First-principles data

Task: estimate the DFT (LDA) result for Mn2NiHgAl4 (Pmmm) (on the lattice of Mn2NiZnAl4).
Answer: net magnetic moment μ 0.51 μ_B/atom

Q: What does DFT (PBE) give for AgCrTe2 (R3m) (+3% biaxial strain parallel to (0001), zero out-of-plane strain)?
A: The net magnetic moment μ is 0.75 μ_B/atom.

Task: estimate the DFT (PBE) result for NbMnGe (P-62m).
Answer: net magnetic moment μ 0.68 μ_B/atom

Q: What does DFT (PBE) give for Sr2RuNbO6 (P4/mmm) (-4.5% biaxial strain parallel to (001), zero out-of-plane strain) (remark: doubtful)?
A: The net magnetic moment μ is 0.06 μ_B/atom.

Q: What does DFT (PBE) give for a 2D form of chromium sulfur bromide (uniaxially strained in-plane by -2.4%, normal to a shortest lattice vector)?
A: The net magnetic moment μ is 1.00 μ_B/atom.

Task: estimate the rSCAN result for VPtS4 (P2/m).
Answer: net magnetic moment μ 0.19 μ_B/atom

Task: estimate the PBE+U result for Eu4TlAl (F-43m).
Answer: net magnetic moment μ 4.96 μ_B/atom

Task: estimate the DFT (PBE) result for layered LiNiO2 (R-3m) (at 5 GPa).
Answer: net magnetic moment μ 0.25 μ_B/atom

Task: estimate the RPBE result for In2Mn2N3Cl3 (P-6m2).
Answer: net magnetic moment μ 0.69 μ_B/atom

Task: estimate the DFT (PBE) result for L10 NiFe (P4/mmm) (ε_biax = +1% in the (001) plane).
Answer: net magnetic moment μ 1.64 μ_B/atom
In experiments on unstrained Fe0.5Ni0.5 (alloy, Fm-3m), the saturation moment per atom is 1.69 μB (experimental value quoted from Swartzendruber et al.).

Task: estimate the DFT (PBEsol) result for Fe2Co4CdSi (R-3m).
Answer: net magnetic moment μ 1.25 μ_B/atom

Q: What does DFT (PBEsol) give for Ni2ReSn (Fm-3m) (at the lattice parameters of Ni2MnSn)?
A: The net magnetic moment μ is 0.27 μ_B/atom.

Q: What does DFT (LDA) give for LiMoPO5 (Pnma) (+1% biaxial strain in the (100) plane, other dimensions held)?
A: The net magnetic moment μ is 0.20 μ_B/atom.

Q: What does DFT (LDA) give for KCr3O8 (C2/m) (uniaxial [001] strain of +2%, laterally clamped)?
A: The net magnetic moment μ is 0.25 μ_B/atom.

Task: estimate the DFT (LDA) result for manganese(II) telluride (P6_3/mmc) (external pressure of 3 GPa).
Answer: net magnetic moment μ 0.75 μ_B/atom

Task: estimate the DFT (r2SCAN) result for VNb2CN2 (P-3m1).
Answer: net magnetic moment μ 0.30 μ_B/atom